Computed values

| crystal | space group | case | theory | volume [Å3/atom] | measured |
|---|---|---|---|---|---|
| trigonal ordered Cd0.625Hg0.375S | P3m1, No. 156 | +1.6% biaxial strain in the (11-20) plane | DFT-r2SCAN | 26.1 | - |
| KAgC2N2 | R-3m | -1% uniaxial strain along [1-100] | DFT-r2SCAN | 23.0 | unstrained KAgC2N2 (P-31c): volume 23.02 Å³/atom (diffraction) |